DFT results

compound & symmetry & method & result & measured \\
\hline
TaNiAs2 & #62 & r2SCAN & (ρλ)_max (worst transport axis) 33.7 ×10⁻¹⁶ Ω m² & - \\
MnP2 (manganese diphosphide) & #58 & r2SCAN & average atomic basin volume of manganese from Bader analysis 9.7 Å^3; average atomic basin volume of phosphorus from Bader analysis 15.5 Å^3 & - \\
NdCrAsO & #129 & r2SCAN & bare Drude plasma energy 2.49 eV; minimum unscreened plasma energy over polarizations 0.54 eV; lowest volume plasmon energy E_p 14.93 eV; percentage of solar radiation absorbed by an opaque slab 66 %; fraction of daylight transmitted by a 10-nm-thick film 64 %; spectral width of the hyperbolic regime 0.29 eV & - \\
Ba2Mg15Al2 & #166 & r2SCAN & (ρλ)_max (worst transport axis) 35.9 ×10⁻¹⁶ Ω m² & - \\
NaBa2Cu3S5 & C2/m & r²SCAN + spin-orbit coupling & spin-orbit-induced spin splitting in the valence band 0.00 meV; spin-splitting parameter α of the valence band 0.00 eV Å; conduction-band spin splitting 0.00 meV; coefficient α of the linear-in-k spin splitting in the conduction band 0.00 eV Å & - \\
Ca2MnRh2 & #15 & r2SCAN & average atomic basin volume of calcium from Bader analysis 14.3 Å^3; average atomic basin volume of manganese from Bader analysis 18.8 Å^3; average atomic basin volume of rhodium from Bader analysis 28.5 Å^3 & - \\
MgCuSn2As4 & #82 & r²SCAN+rVV10 & CIELAB lightness L* 64; a* (CIELAB colour) 1; CIE 1976 b* coordinate 0.00; chroma (C*_ab) 1 & - \\
Mg2AlPaS6 & #146 & r2SCAN & energy above hull (E_hull) 79 meV per atom; atomisation energy per atom 4.64 eV/atom; mass density 3.97 g/cm3; SOC-corrected formation energy -1.539 eV/atom & - \\
SrZnSb2 & #129 & r²SCAN+rVV10 & electric field gradient (EFG) V_zz at strontium nuclei 0.61 ×10²¹ V/m²; Sr quadrupolar asymmetry parameter η_Q 0.00; absolute value of eQV_zz/h at the strontium nucleus 4.52 MHz; highest Sr NQR frequency 0.753 MHz; electric field gradient (EFG) V_zz at zinc nuclei -1.35 ×10²¹ V/m²; Zn quadrupolar asymmetry parameter η_Q 0.00 & - \\
MnI2 (manganese iodide) & #164 & HSE06 & calculated direct band gap 3.52 eV; calculated energy gap including spin-orbit interaction 2.95 eV & MnI2 (P-3m1): band gap = 4.4 eV (film, 1 layer, scanning tunnelling microscopy and spectroscopy) \\
Mg5Pt & #63 & r2SCAN & formation energy -0.33 eV/atom & - \\
Rh2CoAl & #123 & r2SCAN & average atomic basin volume of rhodium from Bader analysis 18.4 Å^3; average atomic basin volume of cobalt from Bader analysis 10.5 Å^3; average atomic basin volume of aluminum from Bader analysis 4.8 Å^3 & - \\